With GW (G₀W₀@r2SCAN), we obtain for RbLi2InF6 in R-3, No. 148 a theoretical bandgap energy of 9.70 eV.
Calculations on InGaS3 in Cmc21, No. 36 (-2.4% isotropic strain within the (010) plane) with r2SCAN+D3(BJ) yield a cell parameter a of 3.672 angstrom, a lattice parameter b of 19.58 angstrom, a c lattice constant of 6.005 angstrom, a crystallographic density Dx of 4.317 g/cm³, an average nearest-neighbor distance ⟨dNN⟩ of 2.309 angstrom and a d_min(S–first shell) of 2.208 angstrom. In the lab, InGaS3 (Cmc21) shows a = 3.811, b = 19.06, c = 6.194 Å (on the paper's own axes).
With EAM (force field), we obtain for Au2Cu3 in R-3m, No. 166 a C44 of 29.93 GPa, a ν (Hill average) of 0.402, a longitudinal sound velocity vl (polycrystalline) of 3.587 km/s, a S-wave velocity of the polycrystalline material of 1.454 km/s and an elastic Debye temperature θD of 202.2 K.
With WC, we obtain for NaIn3P2Te2 in P-4m2, No. 115 (remark: doubtful: the gap is so narrow that the bands may be inverted) a direction-averaged hole mass mh (harmonic mean) of 0.799 m_0.
Calculations on Mg2Sn2PAs3 in Cc, No. 9 with GGA-PBEsol yield an energy relative to the ordered C2 structure of 32.98 meV/atom.
Calculations on MnFe2Pt2Pd5 in P4mm (-2.4% biaxial strain in the (001) plane) with SevenNet-0 (machine-learned potential) yield a strain energy of 5.929 meV/atom and an avg. in-plane stress (+ = tension) of -3.074 GPa.
With LDA, we obtain for FeRu4In5 in P4/mmm, No. 123 (P = 10 GPa) a magnetic moment of 0.19 μB/atom.
Calculations on Y7LuC3N in R3m (at 1.5 GPa) with r²SCAN yield a cell parameter a of 7.108 angstrom, a c lattice constant of 17.89 angstrom, a crystallographic density Dx of 5.392 g/cm³, an average nearest-neighbor distance ⟨dNN⟩ of 2.435 angstrom, a d_min(C–first shell) of 2.407 angstrom and a first-shell C bond distance (max.) of 2.475 angstrom.
With GGA-PBEsol, we obtain for HfV2Ta6C6 in Immm, No. 71 (-2.4% isotropic strain within the (010) plane) (remark: doubtful: the average over energy may be far from the value at the Fermi level itself, and can even change the other way) an electronic density of states near the Fermi level (within about 0.4 eV) of 0.451 states/eV per atom.
With r²SCAN, we obtain for PdAu2In in P3m1, No. 156 (uniaxial [11-20] strain of -0.75%) an electronic density of states near the Fermi level (within about 0.2 eV) of 0.358 states/eV per atom, a ⟨vF⟩ of 7.662 10⁵ m/s, a strain energy of -0.140 meV/atom and a uniaxial stress σ (positive in tension) of 0.136 GPa.
Calculations on ScInPbBr6 in P312, No. 149 with SevenNet-l3i5 (machine-learned potential) yield a bulk modulus B0 of 10 GPa.
With rVV10, we obtain for C6H6Br2N2O in P-1 (on the lattice of C6H6I2N2O) a theoretical bandgap energy of 2.42 eV.
Calculations on GeH2ClI in Pna21, No. 33 (P = 2 GPa) with r2SCAN+D3(BJ) yield a theoretical lowest direct bandgap of 3.628 eV.
Calculations on Mg2Hg4Se5S in P1, No. 1 with GGA-PBEsol (remark: doubtful: the gap is so narrow that the bands may be crossed or inverted) yield a theoretical bandgap energy of 0.04 eV.
With MACE-MPA-0 (machine-learned potential), we obtain for Ni2ZrTi in C2/m, No. 12 (P = 5 GPa) an average volume per atom of 14.8 Å^3/atom.
With GGA-PBEsol, we obtain for FeNi2Se4 in C2/m (spins 120° spiral) an electronic density of states near the Fermi level (within about 0.4 eV) of 0.796 states/eV per atom, a largest local magnetic moment (spin contribution) of 0.650 μB and a ΔE vs. the FM-start solution of 7.267 meV per Fe atom.
With PET-OMat-S (machine-learned potential), we obtain for Nb3Ag in Pm-3n an average volume per atom of 18.1 Å^3/atom.
With SevenNet-l3i5 (machine-learned potential), we obtain for ScGaBr6 in Fm-3m, No. 225 a bulk modulus B0 of 29 GPa.
With HSEsol, we obtain for Ba2SrZr2TiO9 in P-3m1, No. 164 a theoretical bandgap energy of 4.04 eV.
With PBEsol+D3(BJ), we obtain for CTe2 in Pbcn, No. 60 (remark: doubtful) a direction-averaged hole mass mh (harmonic mean) of 0.521 m_0.
Calculations on CrP2 in P63/mmc with r²SCAN yield a formation energy per atom of -0.27 eV/atom.
With MACE-MPA-0 (machine-learned potential), we obtain for Y2Co6Al3B in P-6m2, No. 187 a C44 of 69.46 GPa, a ν (Hill average) of 0.283, a longitudinal sound velocity vl (polycrystalline) of 5.712 km/s, a S-wave velocity of the polycrystalline material of 3.144 km/s and an elastic Debye temperature θD of 433.6 K.
Calculations on V3Mo2Cr4 in P-3m1, No. 164 (P = 15 GPa) with GGA-PBEsol yield an electronic density of states near the Fermi level (within about 0.2 eV) of 0.543 states/eV per atom.
With PET-OMat-S (machine-learned potential), we obtain for LuFeSi in Pnma, No. 62 a formation energy per atom of -0.61 eV/atom.